First-principles data

formula  symmetry  case  experimental value  functional  remark  result
rhombohedral cesium hexafluorouranate(V)  R-3, rhombohedral  -  volume 19.58 Å³/atom (diffraction)  SevenNet-0 (machine-learned potential)  -  V/N 20.9 Å³ per atom
orthorhombic Zn5MgO6  C222, orthorhombic  +1.6% biaxial strain in the (010) plane  -  PET-OMAD-S (machine-learned potential)  -  E(ε) − E(0) 1.808 meV per atom; mean in-plane stress σ∥ (positive = tensile) 1.504 GPa
L12 Fe3Ga  Pm-3m  +2% uniaxial strain along [110], other dimensions held  -  optB88-vdW+SOC  -  net spin moment 1.73 μ_B/atom
Pd5PbAs  P4/mmm  -2.4% biaxial strain in the (001) plane, other dimensions held  -  OFR2  -  calculated electronic band gap 0.00 eV
orthorhombic BiIn3Cu2  Fmm2, orthorhombic  -  -  DFT-PBEsol  -  formation enthalpy 0.03 eV atom⁻¹
TaTi3Si2  Fmm2  -  -  DFT (LDA)  doubtful: the average over energy may be far from the value at the Fermi level itself, and can even change the other way  DOS within ~0.2 eV of EF 0.549 states/eV per atom
orthorhombic ordered Zr0.25Ti1.75N  Amm2, orthorhombic  +1.6% uniaxial strain along [100]  -  DFT-r2SCAN  -  DOS within ~0.4 eV of EF 0.486 states/eV per atom; E(ε) − E(0) 3.794 meV per atom; uniaxial stress σ (positive in tension) 5.950 GPa
PtCo3  Pm-3m  -0.8% biaxial strain in the (110) plane  -  DFT-PBEsol  -  DOS within ~0.2 eV of EF 1.208 states/eV per atom; average Fermi velocity 3.070 10⁵ m/s; spin polarization near the Fermi level -63.38 %; maximum local spin moment 1.719 μB; local orbital moment on the most magnetic species 0.069 μB; E(ε) − E(0) 2.440 meV per atom
triclinic C14H12N2S4  P-1, triclinic  -  -  r²SCAN+D3(BJ)  doubtful  electron effective mass m* 2.20 mₑ
Nb3MnO6  P6322  -  -  DFT-HSE06  -  calculated electronic band gap 0.00 eV
tetragonal Hg4SSeTe2  I-4, tetragonal  +2.4% biaxial strain in the (100) plane, other dimensions held  -  MACE-MPA-0 (machine-learned potential)  -  E(ε) − E(0) 9.244 meV per atom; mean in-plane stress σ∥ (positive = tensile) 1.815 GPa
tetragonal CuCoO4  I4_1md, tetragonal  at 12 GPa  -  DFT-PBEsol  -  DOS within ~0.4 eV of EF 0.667 states/eV per atom; spin polarization near the Fermi level -14.91 %; maximum local spin moment 0.847 μB
tetragonal platinum difluoride  P4_2/mnm, tetragonal  -  -  PET-OMat-S (machine-learned potential)  doubtful: it relaxed to a cell whose proportions differ from the given one's by over 8%  V/N 14.7 Å³ per atom
cubic CuPt6Cr  Fm-3m, cubic  -  -  PET-OMat-S (machine-learned potential)  -  V/N 14.7 Å³ per atom
rhombohedral W2Nb5  R-3m, rhombohedral  -  -  DFT-PBEsol  -  incompressibility 217 GPa
CFN  I4mm  at 4 GPa  -  PET-OMAD-S+D3(BJ) (machine-learned potential)  -  V/N 12.9 Å³ per atom
La2Sb  I4/mmm  +3.6% biaxial strain in the (001) plane  unstrained La2Sb (I4/mmm): band gap 0 eV (a metal, no gap)  PBEsol+SOC  -  calculated electronic band gap 0.00 eV
monoclinic Pb2SrBaSe4  P2/m, monoclinic  -  -  PET-MAD-S 1.6 (machine-learned potential)  without LO-TO splitting  ω_max(Γ) 151 1/cm
monoclinic In2Ti5  C2/m, monoclinic  -2% uniaxial strain along [001]  -  vdW-DF-C09  -  DOS within ~0.2 eV of EF 1.062 states/eV per atom
cubic PtRhScLi  F-43m, cubic  on the lattice of MgScRhPt  -  DFT-r2SCAN  -  mean nearest-neighbor separation 2.750 Å; Li-site bond length averaged over the 8 nearest neighbours 2.750 Å
cubic Ta2CaKO6  Fm-3m, cubic  on the lattice of KBaTa2O6  -  DFT-PBEsol  -  incompressibility 176 GPa
monoclinic Tl2SiS3  C2/m, monoclinic  on the lattice of Cs2SiS3  unstrained Tl2SiS3 (P-1): band gap 2.6 eV  SG4  -  calculated minimum direct band gap 2.578 eV
orthorhombic AuNCO  Cmcm, orthorhombic  at 8 GPa  -  rev-vdW-DF2  -  electron effective mass m* 0.15 mₑ
hexagonal titanium mononitride  P-6m2, hexagonal  -  -  OFR2  -  net spin moment 0.34 μ_B/atom
PrNiO2  P4/mmm  -  -  PBEsol+U+SOC  doubtful: the run may have ended in a false, metastable or unconverged electronic or spin state  maximum magnitude of the site-projected orbital moment 2.680 μB
monoclinic Ag5Y  C2/m, monoclinic  -  -  DFT-r2SCAN  -  DOS within ~0.2 eV of EF 0.429 states/eV per atom; shear modulus (VRH average) 18.48 GPa; Hill-averaged Young's modulus 51.51 GPa; polycrystalline Poisson's ratio ν (Hill average) 0.393; longitudinal sound speed in the polycrystalline material 3.417 km/s; speed of sound (shear waves, polycrystal) 1.433 km/s
cubic W2V12SiGe  Fm-3, cubic  -  -  DFT-PBEsol  -  formation enthalpy -0.21 eV atom⁻¹
tetragonal NiUSb2  P4/nmm, tetragonal  -  -  PET-OMat-S (machine-learned potential)  not the ground state  formation enthalpy -0.34 eV atom⁻¹
orthorhombic MgHF  Pmn2_1, orthorhombic  -  -  DFT-HSE06  -  V/N 10.6 Å³ per atom
cubic Cs2SiH6  Fm-3m, cubic  -  -  GAM  -  C44 7.81 GPa; polycrystalline Poisson's ratio ν (Hill average) 0.287; longitudinal sound speed in the polycrystalline material 2.969 km/s; speed of sound (shear waves, polycrystal) 1.623 km/s; θD from elastic constants 204.6 K
LiLaSe2  R-3m  -  -  AM05  -  directionally averaged hole effective mass (harmonic mean) 0.773 mₑ; shear modulus (VRH average) 23.56 GPa; Hill-averaged Young's modulus 58.91 GPa; C11 84.09 GPa; C12 26.04 GPa
cubic Sn4Cu4Pt3NiSc4  P-43m, cubic  +1% biaxial strain in the (001) plane  -  mBEEF  -  DOS within ~0.4 eV of EF 0.340 states/eV per atom